Computed values

petedunnite (CaZnSi<sub>2</sub>O<sub>6</sub>) (C2/c, no. 15), (010) slab, outermost layer a half-occupied layer of O, subsurface Ca, from the bulk band edges by DFT-r2SCAN -> electron affinity 2.4 eV
CaV<sub>0.375</sub>Sn<sub>0.625</sub>O<sub>3</sub> (Pnma, no. 62), statistically disordered mixed crystal by r²SCAN+U -> average magnitude of the local V spin moment (atomic spheres) 0.78 μB
HgBeS<sub>2</sub> (I-42d, no. 122), chlorine incorporated on the sulfur sublattice by r²SCAN with HSE06 band edges (remark: further charges may be stable) -> E(+/−) - E<sub>VBM</sub> 2.30 eV, E<sub>CBM</sub> - E(+/−) 0.20 eV
KErO<sub>2</sub> (R-3m, no. 166), potassium antisite on the erbium site by r²SCAN with HSE06 band edges (remark: further charges may be stable) -> number of unpaired electrons outside 4f shells in charge state -1 1, number of unpaired electrons outside 4f shells in charge state -2 0.00
α-quartz-type GaAsO<sub>4</sub> (P3<sub>1</sub>21, no. 152) by DFT-r2SCAN -> V/N 14 Å3/atom; vs experiment: volume 13.61 Å³/atom (173 K, diffraction)
Sc4Se3S (Cmmm), (010) surface, ending in Sc over 2 Se by DFT-r2SCAN -> electron work function 3.0 eV
Nb3Si2 (P4/mbm), dilute Ga solute by DFT-r2SCAN (remark: it replaces Si; with a chemical potential of -0.3 eV for the replaced atom) -> E<sub>sol</sub> relative to the pure solute element 0.14 eV
ZnGa<sub>2</sub>O<sub>4</sub> (Imma, no. 74), zinc antisite on the gallium site, site 4e at 0 0.25 0.63 by r²SCAN with HSE06 band edges (remark: further charges may be stable) -> N<sub>unpaired</sub> (q = 0) 1, N<sub>unpaired</sub> (q = -1) 0.00